Calculated properties

1. inverse perovskite InSc3N: PBEsol atomic volume 17.3 Å^3/atom [lab value: volume = 17.60 Å³/atom (diffraction)]
2. hexagonal TiGe (No. 194): PBE atomic volume 21.7 Å^3/atom
3. cubic TaPbO3 (No. 221): LDA atomic volume 12.9 Å^3/atom
4. 2H-WS2 (No. 194): rev-vdW-DF2 atomic volume 18.0 Å^3/atom [lab value: volume = 17.68 Å³/atom (diffraction)]
5. cubic SrTiO3 (Pm-3m), +2.4% biaxial strain in the (110) plane: PBE atomic volume 12.7 Å^3/atom [lab value: unstrained SrTiO3 (Pm-3m): volume = 11.91 Å³/atom (diffraction)]
6. orthorhombic MoW (No. 65): PBE atomic volume 15.9 Å^3/atom
7. orthorhombic Zr2BiKO6 (No. 25), at 5 GPa: PBE atomic volume 14.3 Å^3/atom
8. orthorhombic B3PAsSb (No. 44): LDA atomic volume 13.9 Å^3/atom